First-principles data

formula & space group & system & measured & method & V/N [Å³/atom] \\
\hline
Co$_{21}$Ge$_{1.5}$W$_{0.5}$B$_{6}$ & Fm$\bar{3}$m, cubic & random substitutional alloy & - & r2SCAN & 10 \\
Cu$_{12}$Sb$_{4}$S$_{13}$ tetrahedrite & - & - & volume = 19.00 Å³/atom (295 K, diffraction) & r2SCAN & 19 \\